{"compound": "ordered Hf0.25Zr0.75IrSb", "space_group": "P-42m", "method": "hybrid DFT (HSE06)", "volume per atom [Å³ per atom]": 21.3}
{"compound": "W2Co3CuNi2", "space_group": "C2", "method": "SevenNet-0 (machine-learned potential)", "remark": "doubtful: it relaxed to a cell whose proportions differ from the given one's by over 8%", "volume per atom [Å³ per atom]": 12.2}
{"compound": "Mg2Cd4TeSe5", "space_group": "P1", "method": "PET-OMat-S (machine-learned potential)", "volume per atom [Å³ per atom]": 29.9}
{"compound": "Sb3Te2Se2", "space_group": "C2/m", "method": "DFT (r2SCAN)", "volume per atom [Å³ per atom]": 31.6}
{"compound": "ordered CdS0.4Te0.6", "space_group": "Imm2", "method": "Stillinger-Weber (force field)", "volume per atom [Å³ per atom]": 30.0}
{"compound": "ordered Mg0.2Cd0.2Hg0.6O", "space_group": "Cm", "method": "optPBE-vdW", "volume per atom [Å³ per atom]": 14.0}
{"compound": "ScInSe2", "space_group": "R-3m", "method": "DFT (r2SCAN)", "volume per atom [Å³ per atom]": 25.5}
{"compound": "TaCrAlC", "space_group": "P63mc", "method": "DFT (PBEsol)", "volume per atom [Å³ per atom]": 12.5}
{"compound": "Ba2CuO3", "space_group": "Immm", "method": "DFT (r2SCAN)", "volume per atom [Å³ per atom]": 17.0}
{"compound": "ordered CdS0.75Te0.25", "space_group": "Cm", "method": "Stillinger-Weber (force field)", "volume per atom [Å³ per atom]": 26.9}
{"compound": "MnP-type nickel monosilicide", "space_group": "Pnma", "method": "OFR2", "volume per atom [Å³ per atom]": 11.9, "measured": "volume 12.09 Å³/atom (diffraction)"}
{"compound": "Ta2WSn", "space_group": "Ama2", "method": "DFT (PBEsol)", "volume per atom [Å³ per atom]": 17.5}